Computed values

Ga2CuTi [C2/m]; r2SCAN; volume per atom 14.3 Å^3/atom
InGa5P3Sb3 [P3m1], -3% biaxial strain in the (11-20) plane; r2SCAN+D3(BJ); volume per atom 24.0 Å^3/atom
NiRuY2 [P4/mmm]; MACE-MPA-0 (machine-learned potential); volume per atom 19.8 Å^3/atom
ZrZn2O4 [Imma]; r2SCAN; volume per atom 11.8 Å^3/atom
Ga2GeSe [I-42d], at 4 GPa; PET-OMat-S (machine-learned potential); volume per atom 23.2 Å^3/atom
NaHClBr [Cm]; r2SCAN; volume per atom 25.7 Å^3/atom
Al3In4PAs6 [R3m]; rev-vdW-DF2; volume per atom 26.4 Å^3/atom
PtRh2 [P-3m1]; OFR2; volume per atom 14.1 Å^3/atom
2H-tungsten(IV) sulfide; PET-OMat-S+D3(BJ) (machine-learned potential); volume per atom 17.6 Å^3/atom; vs experiment: volume = 17.68 Å³/atom (diffraction)
PtIrPr [Imma], -3% uniaxial strain along [100]; MACE-MPA-0 (machine-learned potential); volume per atom 19.5 Å^3/atom
SnAu5 [R32]; HISS; volume per atom 18.3 Å^3/atom; vs experiment: volume = 17.88 Å³/atom (diffraction)
GaAl2P3 [I-4m2], -1.2% uniaxial strain along [001]; r2SCAN; volume per atom 20.3 Å^3/atom
Pd4CuAuSn4 [C2/m]; MACE-MPA-0 (machine-learned potential); volume per atom 19.7 Å^3/atom
SnInCu2Pd2 [I4mm], +0.8% biaxial strain in the (110) plane; PBEsol; volume per atom 16.5 Å^3/atom
RhNi [P4/mmm]; LDA; volume per atom 11.7 Å^3/atom
CaPtN [P42/mmc], +3% biaxial strain in the (110) plane; PET-MAD-S 1.6 (machine-learned potential); volume per atom 17.4 Å^3/atom
AlCu2Sc3 [P4/mmm]; r2SCAN; volume per atom 17.8 Å^3/atom
stannite copper zinc tin sulphide, +2.25% uniaxial strain along [100]; r2SCAN+D3(BJ)-ATM; volume per atom 19.7 Å^3/atom; vs experiment: unstrained Cu2ZnSnS4 (I-4): volume = 20.02 Å³/atom (293 K, diffraction)
PbLiNaGeS4 [I-4]; mBEEF; volume per atom 22.3 Å^3/atom
Cr2MnMo3V6 [Cmmm]; r2SCAN+rVV10; volume per atom 13.1 Å^3/atom
AgLaSb [I41md]; MS-PBEl; volume per atom 27.3 Å^3/atom
Y2O [P63mc]; PBEsol; volume per atom 19.9 Å^3/atom
Fe5Hf [F-43m], at 5 GPa; r2SCAN+rVV10; volume per atom 12.8 Å^3/atom
In3Pd2 [P-3m1], -2% uniaxial strain along [11-20]; HSE06; volume per atom 19.9 Å^3/atom
CdI2-type palladium ditelluride; LDA; volume per atom 23.4 Å^3/atom; vs experiment: volume = 23.90 Å³/atom (113 K, diffraction)
PbTa5 [Cmmm]; PET-OMAD-S (machine-learned potential); volume per atom 18.4 Å^3/atom
RuTi2 [I4/mmm]; r2SCAN; volume per atom 15.2 Å^3/atom
TiNbGaAl [Pmmm], +1% biaxial strain in the (100) plane; r2SCAN+SOC; volume per atom 16.1 Å^3/atom
InAu3 [Pmmn], -3% uniaxial strain along [001]; PBEsol; volume per atom 17.8 Å^3/atom; vs experiment: unstrained InAu3 (Pmmn): volume = 17.98 Å³/atom (diffraction)
gray elemental selenium; rev-vdW-DF2; volume per atom 25.4 Å^3/atom; vs experiment: volume = 26.10 Å³/atom (diffraction)
Cu3Li [Pmm2]; PBEsol; volume per atom 11.5 Å^3/atom
Sn2ZrTiSb2 [P4mm]; r2SCAN; volume per atom 23.0 Å^3/atom